DFT results

[r2SCAN+rVV10] Ge4 Sc5 (Pnma, no. 62), (0 1 0) surface plane: specific surface energy = 1.39 J/m²
[r²SCAN] Fe2CoGa (F-43m), (210) surface: electron work function = 4.33 eV
[r2SCAN with spin-orbit coupling] Ag2 Hg1 S1 Sn1 Te3 (Cm, no. 8): spin splitting at the bottom of the conduction band with the r2SCAN meta-GGA = 101 meV, r²SCAN linear spin-splitting constant α_CBM = 2.31 eV Å, Rashba contribution to the spin texture at the conduction band edge (r2SCAN) = 86 %, fraction of the CBM spin texture along a single axis (r2SCAN) = 74 %, overall weight of one spin axis in the CB-edge spin texture with the r2SCAN meta-GGA = 69 %, ΔE_valley (VBM, r2SCAN) = 0.000 meV
[r²SCAN] Mn2 Ta1 (P63/mmc, no. 194): cell volume per atom = 14.2 Å3/atom; vs measured: volume 13.26 Å³/atom (diffraction)
[r²SCAN] Li1 Pd1 Sb1 (P63/mmc, no. 194): magnetization M = 0.00 μB per atom
[the study of a defect in DD-RSH-CAM (with r2SCAN+rVV10's lattice and size correction)] Ga1 In7 P8 (F-43m, no. 216), point defect H_i: donor ionisation energy E_C − E_D calculated with DD-RSH-CAM = 0.15 eV, E_A − E_VBM of the defect (DD-RSH-CAM) = 1.31 eV, distance of the deepest charge transition level from the closer band edge, calculated with DD-RSH-CAM = 0.15 eV, DD-RSH-CAM defect formation energy of the +1 hydrogen interstitial at the valence band edge (relative to gaseous H2) = 0.81 eV
[r2SCAN+rVV10] Hf4 O1 (P2/m, no. 10): ρ = 13.42 g/cc, cohesive energy = 7.12 eV atom⁻¹, density of states at the Fermi energy = 0.467 per eV per atom
[r2SCAN+rVV10] Ba5 O1 S4 (I4, no. 79): shear modulus μ = 26 GPa, modulus of elasticity in tension = 65 GPa
[the study of adsorption in HSE06+D4 (starting from r2SCAN's structures)] Ir1 Si1 Zr1 (Pnma, no. 62), (2 1 0) surface plane: HSE06-D4 E_ad of H = -0.889 eV
[r²SCAN] B31 Co32 Cu1 (Pm, no. 6), no spin: formation energy = -0.23 eV atom⁻¹
[the study of doping limits (r2SCAN, against HSE06's band edges)] Ag2 Mg1 Si1 Te4 (I-42m, no. 121): E_CBM − E_pin for n-type doping = 0.89 eV, p-type Fermi level limit above E_v = 0.04 eV, lesser of the p-type doping limit above E_V and the n-type doping limit below E_C = 0.04 eV
[r²SCAN] Al2 Pd3 (I4/mmm, no. 139), point defect H_i: H–host binding energy for a single guest atom = -0.41 eV, effective volume of one added hydrogen atom = 3.8 Å3, Δμ_tot of the cell upon incorporation of a single H atom = 0.00 μ_B